First-principles data

We ran r²SCAN+rVV10 on a CsNdCuTe3(010) slab (Cmcm, orthorhombic) and found that its surface energy σ is 0.3 J/m2.
We ran r2SCAN meta-GGA on a Ti2VTc(311) slab (Fm-3m, cubic) and found that its surface energy σ is 2.5 J/m2.
We ran r2SCAN meta-GGA on an IrAlSi6(02-21) slab (R-3, rhombohedral) (remark: perhaps lowered by a distortion) and found that its surface energy σ is 0.8 J/m2.
When Ba16NiZn2Si29 (Pmm2, orthorhombic) (wavelength: 633, thickness: 10) is calculated with r²SCAN+rVV10, the smallest principal plasma frequency ħω_p is 1.45 eV, the second-largest principal plasma energy ħω_p as a fraction of the largest is 0.54, the spectral reflectance at 633 nm is 42 %, the plasmonic figure of merit −ε′/ε″ at 633 nm is 0.10, the L* is 65 and the CIELAB red–green component is 7.
When the (0001) surface of Ca9Sn3N2 (P-3m1) is calculated with r2SCAN meta-GGA, the surface energy σ is 0.6 J/m2.
We ran r²SCAN+rVV10, for the best-conducting or the mean polarisation on Ba4Bi3F4 (I4/mmm, tetragonal) and found that its lowest plasmon excitation energy (polarization-averaged or polarized along the best-conducting direction) is 2.60 eV.
We ran Boltzmann equation in r²SCAN+rVV10 on AgHg2AlTe4 (Pc) (temperature: 300) and found that its orientation-averaged phonon thermal conductivity at room temperature from r²SCAN Boltzmann transport calculations is 0.38 W/(m·K), its smallest eigenvalue of the κL tensor at room temperature (r2SCAN-BTE) is 0.32 W/(m·K), its ratio of maximum to minimum directional lattice thermal conductivity at room temperature from the Boltzmann transport equation with the r2SCAN functional is 1.34, its mean relative spectral width of the phonon modes at room temperature from Boltzmann transport theory at the r²SCAN level is 7.53 % and its proportion of κL due to wave-like phonon tunnelling at room temperature (Boltzmann equation, r2SCAN) is 26.26 %.
We ran r²SCAN+rVV10 on rutile-type ZrO2 (P42/mnm) and found that its orientation-averaged dn/dp is -0.08 10⁻³ per GPa, its maximum stress-optic constant C is 14.5 per TPa, its maximum acousto-optic figure of merit M2 for longitudinal waves is 0.98 10⁻¹⁵ s³/kg and its Brillouin figure (n⁷p²/ρv)_max is 102.8 10⁻⁹ m² s/kg.
We ran HSE06 hybrid DFT on Ta2VB3O12 (I41/amd, tetragonal) and found that its calculated band gap is 2.5 eV.
When Dy2ZnTiO6 (Pm, monoclinic) is calculated with r2SCAN meta-GGA, the mean atomic volume is 13 A^3/atom.
We ran r²SCAN+rVV10 on NaHg (Pm-3m, cubic) and found that its width of the transparency window above the lowest plasmon is 0.06 eV, its width of the photon-energy interval showing hyperbolic behaviour is 0.00 eV, its chroma is 65, its L* is 97, its CIELAB red–green component is -20 and its colour coordinate b* is 62.
We ran r2SCAN meta-GGA on LiZr3TaN6 (C2, monoclinic) and found that its crystallographic density Dx is 6.65 g/cc, its energy relative to competing phases is 23 meV/atom and its cohesive energy per atom is 6.63 eV/atom.
We ran r2SCAN meta-GGA on Ti6Al4C7 (P-6m2) and found that its G is 148 GPa and its elastic modulus is 353 GPa.
When ReAl2Si (P42/mnm, tetragonal) (temperature: 300) is calculated with HSE06 hybrid DFT, the κL along the highest-κL direction (BTE, HSE06, 300 K) is 15.41 W/(m·K), the average lattice thermal conductivity without isotope scattering at room temperature from the Boltzmann transport equation using HSE06 is 14.49 W/(m·K), the HSE06-BTE ratio of four-phonon to total scattering for heat-conducting modes at room temperature is 3.3 %, the phonon mean free path at 50% cumulative lattice thermal conductivity at room temperature (BTE, HSE06) is 91.9 nm, the lattice contribution to the a-axis thermal conductivity at room temperature (HSE06 + BTE) is 15.41 W/(m·K) and the lattice contribution to the thermal conductivity along b at room temperature (Boltzmann transport, HSE06 hybrid functional) is 15.41 W/(m·K).
When K3Mn2O8 (R-3m, rhombohedral) is calculated with GGA-PBEsol, the G is 15 GPa and the elastic modulus is 37 GPa.
When HfTiNb4O8N4 (P21, monoclinic) is calculated with G0W0@r²SCAN, the calculated direct–fundamental quasiparticle gap difference (G₀W₀, electron–hole interaction neglected) is 0.06 eV.
We ran r2SCAN meta-GGA on Ni3GaO7 (P-1, triclinic) and found that its crystallographic density Dx is 5.35 g/cc and its cohesive energy per atom is 4.50 eV/atom.
When half-Heusler TiIrSb (F-43m, cubic) (gap: HSE06, wavelength: 248, period: 100, width: 30, height: 150) is calculated with r²SCAN with the gap of HSE06, with independent particles, the thin-film refractive index (n) at λ = 248 nm is 3.14 and the imaginary part of the film's refractive index at 248 nm is 3.13.
We ran r²SCAN+rVV10 on an InAs2Se6(001) slab (C2/c, monoclinic) and found that its surface energy σ is 0.1 J/m2.
We ran HSE06 hybrid DFT on Ruddlesden-Popper SrLa2Al2O7 (I4/mmm, tetragonal) and found that its calculated smallest direct band-gap energy Eg,dir is 4.68 eV.
When chalcopyrite-type zinc silicon phosphide is calculated with HSE06 with spin-orbit coupling where it matters, averaged at 300 K, the average hole effective mass (HSE06) is 0.48 m₀. Measurements on it find a hole mass of 0.4 m_e (300 K, Hall effect).
When CoNi4Zn2Si8 (I4/mmm) is calculated with GGA-PBEsol, the crystallographic density Dx is 5.49 g/cc, the energy relative to competing phases is 36 meV/atom and the DOS at EF is 0.29 per eV per atom.
We ran r²SCAN+D4 on the (10-2) surface of ZrTe2S (P21/m) and found that its WF is 4.5 eV.
We ran PBEsol, quasi-harmonic to first order on Nd4Zn12PbSnGe4 (Pmm2, orthorhombic) and found that its average linear thermal expansion coefficient at room temperature (PBEsol) is 18.5 ppm/K, its mode-averaged Grüneisen parameter at room temperature calculated with the PBEsol functional is 2.09 and its PBEsol thermal pressure coefficient at room temperature is 4.39 MPa/K.
When IrTaO4 (P21212, orthorhombic) is calculated with r²SCANh, the calculated smallest direct band-gap energy Eg,dir is 2.63 eV, the calculated band gap including spin-orbit coupling is 2.27 eV, the crystallographic density Dx is 11.03 g/cc and the energy relative to competing phases is 76 meV/atom.
We ran Boltzmann equation in r²SCAN on ZnIr2Se4 (Fd-3m, cubic) (temperature: 300) and found that its r2SCAN direction-averaged lattice thermal conductivity κL at room temperature is 17.0 W/(m·K), its smallest eigenvalue of the κL tensor at room temperature (r2SCAN-BTE) is 17.03 W/(m·K), its ratio of maximum to minimum directional lattice thermal conductivity at room temperature from the Boltzmann transport equation with the r2SCAN functional is 1.00, its mean relative spectral width of the phonon modes at room temperature from Boltzmann transport theory at the r²SCAN level is 0.99 % and its proportion of κL due to wave-like phonon tunnelling at room temperature (Boltzmann equation, r2SCAN) is 1.10 %.
When LaRu2IrB2 (Cmmm, orthorhombic) is calculated with r2SCAN meta-GGA, the ΔHf is -0.6 eV/atom.
When tantalum disilicide (I4/mmm, tetragonal) is calculated with GGA-PBEsol, the incompressibility is 194 GPa. Measurements on TaSi2 (P6422) find a bulk modulus of 192.5 GPa (295 K, resonant ultrasound spectroscopy).
We ran r²SCAN+rVV10 on LiMoAsO4F2 (P21212, orthorhombic) and found that its crystallographic density Dx is 4.27 g/cc, its energy relative to competing phases is 106 meV/atom and its cohesive energy per atom is 4.77 eV/atom.
We ran HSE06 hybrid DFT on vacancy-ordered double perovskite Cs2SnCl6 (Fm-3m) and found that its calculated band gap is 4.0 eV. In experiments on Cs2SnCl6 (Fm-3m), the optical gap is 4.66 eV (diffuse reflectance).
When ZrTa2O7 (I-4m2, tetragonal) is calculated with r2SCAN meta-GGA, the mean atomic volume is 14 A^3/atom.
We ran r2SCAN meta-GGA on La3GaN4 (Pmc21, orthorhombic) and found that its mean atomic volume is 17 A^3/atom.